Computed values

| compound | symmetry | case | functional | remark | calculated smallest direct gap [eV] | measured |
|---|---|---|---|---|---|---|
| hexagonal lanthanum tribromide | - | +2.4% biaxial strain parallel to (0001) | DFT-PBEsol | - | 3.162 | unstrained LaBr3 (P63/m): optical gap = 5.4 eV (10 K, synchrotron luminescence excitation spectra) |
| gallium monotelluride | - | 2D sheet | HSE06@PBE | - | 2.324 | - |
| tetragonal Ga3Rb | I-4m2 | -1.2% biaxial strain parallel to (100) | HSE06@PBE | doubtful: the k-points may have missed a band edge, or a crossing of bands | 0.648 | - |
| tetragonal Hf2PbBaO6 | P4/mmm | -1.6% biaxial strain parallel to (001) | HSE06@PBE | - | 4.801 | - |
| LaCuOS | P4/nmm | +1.5% uniaxial strain along [110] | HSEsol | - | 2.781 | unstrained LaCuOS (P4/nmm): band gap = 3.1 eV (298 K) |
| Ga2TeSe | R3m | +2.25% uniaxial strain along [1-100] | PBE+D3(BJ) | - | 0.264 | GaTe0.5Se0.5 (alloy, monoclinic, C2/m): band gap = 1.8 eV (nanostructure, photoluminescence) |
| WSSe | - | 2D sheet, isotropic in-plane strain of -2% | HSE03 | - | 2.439 | - |
| cubic Sn3SiC4 | P-43m | - | DFT-PBEsol | - | 1.720 | - |
| hexagonal MoSSe | P-6m2 | under uniaxial strain of +3% in the [11-20] direction, other dimensions fixed | HSE06@PBE | - | 1.230 | - |
| zinc-blende gallium monoarsenide | - | - | DFT-HSE06 | - | 1.031 | band gap = 1.43 eV (zincblende) |
| trigonal Al3InN4 | P3m1 | 15 GPa | PBE0@PBE | - | 3.467 | - |
| cubic BaFI | F-43m | - | DFT-PBEsol | - | 4.788 | - |
| TiSnS4 | P3m1 | on the lattice of ZrSnS4 | DFT-r2SCAN | - | 0.783 | - |
| tetragonal silver tetrafluoroaurate | I4/mcm | -2% biaxial strain parallel to (001) | PBE0@PBE | - | 3.812 | - |
| half-Heusler BiNiY | - | - | DFT-PBE | - | 0.415 | - |
| monoclinic ZrHfS4 | P21/m | - | vdW-DF-cx | - | 0.931 | - |
| tetragonal lutetium orthotantalate | P-4m2 | 20 GPa | HSE06@PBE | - | 4.981 | - |
| trigonal LiNaS2 | P3m1 | +1.5% equibiaxial strain in (0001), other strain components zero | PBEsol+D3 | - | 1.159 | - |
| tetragonal AlGaIn2N4 | I-4 | +3% equibiaxial strain in (001), other strain components zero | PBE+D3 | - | 0.581 | - |
| tetragonal Sc2S2Se | I-4m2 | 3 GPa | PBE0 | - | 1.939 | - |
| monoclinic SnGeSi2O8 | Pm | +0.75% biaxial strain parallel to (001) | HSE06@PBE | - | 4.138 | - |
| trigonal AlGa2As3 | P3m1 | - | GW (G0W0 from PBE) | - | 1.191 | - |
| hexagonal MoWSe4 | P-6m2 | +1.5% biaxial strain parallel to (0001) | PBE+D3(BJ) | - | 1.176 | unstrained MoWSe4 (alloy, P63/mmc): smallest direct gap = 1.6 eV (80 K, reflectance) |
| cubic diamond (carbon) | - | +2.4% biaxial strain parallel to (001) | vdW-DF-cx | - | 4.957 | unstrained C (diamond, Fd-3m): smallest direct gap = 7.3 eV (Γ25'v to Γ15c) |
| CaSrTi2O6 | P4/mmm | - | DFT-PBEsol | - | 1.931 | - |
| rhombohedral ZrHfSrBaO6 | R-3m | uniaxial strain ∥ [1-100]: +2% | DFT-PBEsol | - | 3.243 | - |
| monoclinic InSc4YN6 | C2/m | - | DFT-PBEsol | - | 1.431 | - |
| Mg2CdZnO4 | Pm | -1.6% biaxial strain in the (001) plane | revPBE+D3(BJ) | - | 1.298 | - |
| cubic rubidium bromide | Fm-3m | using the RbCl cell parameters | DFT-PBEsol | - | 4.574 | unstrained RbBr (Fm-3m): band gap = 7.2 eV |
| trigonal TiSiC2 | P3m1 | +0.8% biaxial strain parallel to (11-20) | DFT-HSE06 | - | 1.693 | - |
| rhombohedral ScTlZnO4 | R3m | - | PBE0 | - | 2.949 | - |
| rock-salt aluminium nitride | - | - | PW91 | - | 5.391 | AlN (F-43m): smallest direct gap = 5.93 eV (film, spectroscopic ellipsometry) |